First-principles data

Within HISS+SOC, Ga4As2PSb (I-4) is found to have a volume of 23 Å³/atom.
Within r2SCAN+SOC, CaGeO5Zr (#15) ((001) plane strained biaxially by +1.6%) is found to have a volume of 14 Å³/atom.
HfIn4W (#216) was studied in PET-OMat-S (machine-learned potential), where its volume equals 21 Å³/atom.
Within PET-OMat-S (machine-learned potential), Cu2SeSnTe2 (#36) is found to have a volume of 28 Å³/atom.
Bi2InO8Tl (#12) was studied in BEEF-vdW, where its volume equals 17 Å³/atom.
Within MS0, BaTiAs2O8 (P-3) is found to have a volume of 15 Å³/atom.
Within PBEsol, Ni5Ti (#65) (uniaxially strained by -3% along [001]) is found to have a volume of 11 Å³/atom.
Within HSE06, Cu2F6Te (#162) is found to have a volume of 14 Å³/atom.
B1 InN ((110) plane strained biaxially by -0.8%) was studied in LDA, where its volume equals 12 Å³/atom. Experiment gives unstrained InN (P63mc) a volume of 15.39 Å³/atom (diffraction).
Within r2SCAN, HgKSbSr (#216) is found to have a volume of 33 Å³/atom.
Within PET-OMat-S (machine-learned potential), AlGaNbTi (#47) ((100) plane strained biaxially by -2%) is found to have a volume of 16 Å³/atom.
Within MS-PBEl, AgSnZr (#186) is found to have a volume of 20 Å³/atom.
Within r2SCAN, Ir3Y2Zr (#164) is found to have a volume of 19 Å³/atom.
Pd2PtSc (#123) (external pressure of 5 GPa) was studied in mBEEF, where its volume equals 15 Å³/atom.
Within PBEsol, CLaRh2Si2 (#139) is found to have a volume of 16 Å³/atom.
AuBaSn3 (#107) was studied in LDA, where its volume equals 27 Å³/atom. Experiment gives AuBaSn3 (I4mm) a volume of 27.75 Å³/atom (293 K, diffraction).
Within PBEsol, YAu4Sn (P6/mmm) is found to have a volume of 20 Å³/atom.
Au5Pt (#65) ((100) plane strained biaxially by -1.2%) was studied in EAM (force field), where its volume equals 18 Å³/atom.
Within r2SCAN, ZrFe4Co (R3m) is found to have a volume of 13 Å³/atom.
NiSi (#225) was studied in BEEF-vdW, where its volume equals 13 Å³/atom. In the lab, NiSi (Pnma) shows a volume of 12.10 Å³/atom (diffraction).
Within PET-OMAD-S (machine-learned potential), HgMgSb4Si2 (#82) is found to have a volume of 30 Å³/atom.
Within optB86b-vdW, MnPbPd2 (#225) is found to have a volume of 17 Å³/atom.
InN4ScY2 (#47) (external pressure of 2.5 GPa) was studied in MACE-MPA-0 (machine-learned potential), where its volume equals 13 Å³/atom.
Within OFR2, GeLa3Si2Zn3 (#155) is found to have a volume of 22 Å³/atom.
Within PET-OMat-S (machine-learned potential), Ag2AuCa3Pt3Sr3 (#5) ((100) plane strained biaxially by +2.4%) is found to have a volume of 28 Å³/atom.
ZrGa2 (P6/mmm) was studied in PBEsol, where its volume equals 17 Å³/atom. As measured, ZrGa2 (Cmmm) has a volume of 17.69 Å³/atom (diffraction).
Within MACE-MPA-0 (machine-learned potential), HfPtZn (#11) is found to have a volume of 17 Å³/atom.
Within PBEsol, CoNiPt2 (#123) is found to have a volume of 13 Å³/atom.
Co2Fe3 (C2/m) was studied in MACE-MPA-0 (machine-learned potential), where its volume equals 12 Å³/atom.
AsCaH (#11) was studied in PBEsol, where its volume equals 18 Å³/atom.
In2Sr3Zn (#123) was studied in PET-OMat-S (machine-learned potential), where its volume equals 33 Å³/atom.
Al5As2P3 (R3m) (-0.75% biaxial strain in the (0001) plane) was studied in PBEsol, where its volume equals 21 Å³/atom.